Crystal  Symmetry  Theory  Atomic volume [Å^3/atom]  experiment
FeTe2  Pa-3, cubic  r2SCAN  25  FeTe2 (Pnnm): volume 21.44 Å³/atom (diffraction)
KMn2S2  I4/mmm  PBE  20  -